DFT results

| compound | symmetry | case | functional | remark | result | lab value |
|---|---|---|---|---|---|---|
| orthorhombic AlInAsBi | Pmm2, No. 25 | - | DFT (r2SCAN) | without LO-TO splitting | highest-frequency Γ mode without LO–TO splitting 313 1/cm | - |
| HfMo2Si2C5 | P3m1 | - | hybrid DFT (HSE06) | - | calculated Eg 0.0 eV | - |
| InAl5As3Bi3 | P3m1 | - | hybrid DFT (HSE06) | - | calculated lowest direct bandgap 0.200 eV | - |
| tetragonal Ti2Ru3IrAl2 | P4/mmm, No. 123 | - | DFT (LDA) | - | formation energy -0.8 eV per atom | - |
| Ag4SnSb | C2/m | - | DFT (PBEsol) | without LO-TO splitting | highest-frequency Γ mode without LO–TO splitting 176 1/cm | - |
| hexagonal LaPtSn | P-6m2, No. 187 | -2.4% biaxial strain in the (11-20) plane | HSEsol | - | average volume per atom 24 Å³ per atom | unstrained LaPtSn (Pnma): volume = 23.63 Å³/atom (diffraction) |
| orthorhombic SnSi3 | Cmcm, No. 63 | -2.25% biaxial strain in the (100) plane | DFT (PBEsol) | - | average volume per atom 22 Å³ per atom | - |
| tetragonal V2Ir3Al | P4/mmm, No. 123 | - | DFT (PBEsol) | - | softest optical mode frequency at q = 0 (negative if unstable) 79.07 1/cm | - |
| Sr2Ag2Al | Immm | - | hybrid DFT (HSE06) | - | softest optical mode frequency at q = 0 (negative if unstable) 75.15 1/cm | - |
| monoclinic InGa3NAs3 | Pm, No. 6 | +1% biaxial strain in the (010) plane | DFT (LDA) | - | average volume per atom 20 Å³ per atom | - |
| tetragonal copper gallium selenide | P42/m, No. 84 | - | DFT (PBEsol) | without LO-TO splitting | highest-frequency Γ mode without LO–TO splitting 315 1/cm | CuGaSe2 (I-42d): highest zone-centre phonon = 257 cm⁻¹ (polarised infrared reflectivity) |
| Ca2AuO2Br | R-3m | - | PET-MAD-S 1.6 (machine-learned potential) | - | elastic stiffness c44 16.92 GPa; Voigt-Reuss-Hill Poisson ratio ν_VRH 0.328; speed of sound (longitudinal, polycrystalline) 4.179 km s⁻¹; transverse elastic wave velocity in the polycrystal 2.114 km s⁻¹; θD from the mean sound velocity 260.2 K | - |
| trigonal In3Al3P2Sb4 | P3m1, No. 156 | - | DFT (PBEsol) | - | GH 26.03 GPa; isotropic Young's modulus in the Voigt–Reuss–Hill (VRH) scheme 67.22 GPa; elastic stiffness c11 90.62 GPa; elastic stiffness c12 36.25 GPa; elastic stiffness c13 30.89 GPa; elastic stiffness c33 105.8 GPa | - |
| tetragonal AgCuGa2Se4 | I-4, No. 82 | at 6 GPa | DFT (LDA) | without LO-TO splitting | highest-frequency Γ mode without LO–TO splitting 286 1/cm | - |
| tetragonal LiCaP | P4/nmm, No. 129 | - | DFT (PBEsol) | - | compression modulus 53 GPa | - |
| tetragonal Lu2PdAg | P4/mmm, No. 123 | - | BEEF-vdW | - | DOS within ~0.2 eV of EF 0.685 states/eV per atom; Fermi-surface average of vF 5.646 10⁵ m/s | - |
| ThCr2Si2-type SrCo2Si2 | I4/mmm, No. 139 | +0.5% biaxial strain in the (001) plane | hybrid DFT (HSE06) | - | calculated Eg 0.0 eV | - |
| tetragonal SrZrCu2 | P4/mmm, No. 123 | - | DFT (r2SCAN) | - | formation energy 0.0 eV per atom | - |
| trigonal MgCdSTe | P3m1, No. 156 | +0.5% uniaxial strain along [0001] | revTPSS | - | average volume per atom 29 Å³ per atom | - |
| tetragonal Cu2ScAlSe4 | I-42m, No. 121 | +1.5% biaxial strain in the (001) plane, other dimensions held | DFT (r2SCAN) | - | calculated Eg 1.3 eV | - |
| MgIr3 | Imm2 | -0.75% biaxial strain in the (001) plane | PET-OMat-S (machine-learned potential) | - | average volume per atom 15 Å³ per atom | - |
| cubic Pd3Zn | Pm-3m, No. 221 | -0.75% biaxial strain in the (001) plane | HSE12 | without LO-TO splitting | highest-frequency Γ mode without LO–TO splitting 216 1/cm | - |
| cubic aluminum arsenide | - | -1.5% biaxial strain in the (001) plane | PET-OMat-S (machine-learned potential) | - | strain energy per atom 3.729 meV/atom; half-trace of the in-plane stress tensor (compression negative) -1.695 GPa | - |
| tetragonal lithium tetraiodoaluminate | I-4, No. 82 | - | DFT (r2SCAN) | - | average volume per atom 41 Å³ per atom | - |